Simulation summary

crystal; space group; system; theory; remark; theoretical E_gap [eV]; expt.
SrV2O6; P-31m; -; HSE06; -; 3.02; -
chalcopyrite ZnSnAs2; I-42d; +1.6% uniaxial strain along [110]; MVS; -; 1.40; unstrained ZnSnAs2 (I-42d): band gap = 0.65 eV
Al₃AsGa₂Sb₄; #8; +2% uniaxial strain along [010]; r2SCAN; -; 0.70; -
B₂Ni₃Pd; #42; -; SCAN; -; 0.00; -
Pb3SnSeTe3; R3m; -; LDA; -; 0.24; -
Al₂Ga₄PSb₅; #156; +0.75% uniaxial strain along [1-100]; HSE06; -; 0.40; -
CdHg2S2Se; R3m; -; CAM-B3LYP; -; 3.06; -
Gd₂MoO₆; #121; at 16 GPa; PBEsol; -; 2.94; Gd2MoO6 (C2/c) at ambient pressure: band gap = 3.28 eV (powder, absorption edge from reflection spectrum)
AsBaCdF; #129; +1.5% uniaxial strain along [001]; evGW0@PBEsol; -; 1.70; -
CaF₂ (calcium fluoride); #225; +3% biaxial strain in the (110) plane; GLLB-SC; -; 12.66; unstrained CaF2 (fluorite, Fm-3m): band gap = 12.0 eV
chalcopyrite CuGaSe2; I-42d; +2.4% shear strain between [110] and [001]; HSE06; -; 1.36; unstrained CuGaSe2 (chalcopyrite, I-42d): band gap = 1.7 eV
CoSnTe₄Tl₂; #121; -; SOGGA; -; 0.00; -
body-centered cubic silver orthophosphate; -; +0.75% biaxial strain in the (001) plane; PBEsol+D3(BJ); doubtful: the gap is so narrow that the bands may be crossed or inverted; 0.10; -
AsB₈P₆Sb; #38; -1.2% uniaxial strain along [001]; GW (G0W0 from r²SCAN); -; 1.71; -
Al₂Mn₃Si; #65; -; r²SCAN+rVV10; -; 0.00; -
AsBa₄BrTe₂; #139; on the lattice of Ba4SbTe2Br; MS-B86bl; -; 1.29; -
W2Mo3Ni; Pmmm; -; HSE06; -; 0.00; -
Co₄Cr₃Fe; #139; -; LDA; doubtful; 0.00; -
MoSTe; #156; -; HSE06; -; 0.00; -
Ba2FeNi3P8; P-4m2; -; HLE17; -; 0.00; -
Mo₅Si₂V; #115; -; HSE06; -; 0.00; -
AuCuLi₈; #88; -; optPBE-vdW; -; 0.00; -
BIn₂NP₂; #8; -; HSE06; -; 0.51; -
C₃H₅NS₂; #2; at 1.5 GPa; rVV10; -; 2.50; -
C₁₄H₈Hg₂I₄S₆; #2; +2.25% biaxial strain in the (001) plane, other dimensions held; r²SCAN+D3(BJ); -; 2.02; -
AsISr₂; #166; -; HSE06; -; 2.21; -
Ba₂MnO₈P₂; #12; -1.6% biaxial strain in the (001) plane; HSE06; -; 3.45; -
Ba₃CaS₄; #51; -; HSE06; -; 3.14; -
GeS₆Sn₂; #148; at 4 GPa; M06-2X; -; 4.41; -
CaEuFe₄Si₄; #65; -1% biaxial strain in the (010) plane; HSE06; -; 0.00; -
HfSeS; P-3m1; -; B3PW91; -; 1.40; -
NiWSe4; P2/c; -; HISS; -; 0.00; -